rock-salt magnesium monosulfide (space group Fm-3m), at 5 GPa; GGA-PBEsol; mean atomic volume: 16.4 Å³ per atom; vs experiment: MgS (Fm-3m) at ambient pressure: volume = 17.61 Å³/atom (diffraction)
zinc-blende ZnS (space group F-43m), biaxial ε∥ = -1.5%, (001) plane; GW (G₀W₀@PBE); calculated min. direct gap: 3.397 eV; vs experiment: unstrained ZnS (sphalerite, F-43m): band gap = 3.6 eV
potassium calcium trifluoride (KCaF3) (space group Pm-3m); GW (G₀W₀@PBEsol); calculated min. direct gap: 10.15 eV; vs experiment: KCaF3 (Pnma): band gap = 10.86 eV
argutite (germanium(IV) oxide), at 3 GPa; GGA-PBEsol; me*: 0.24 m_0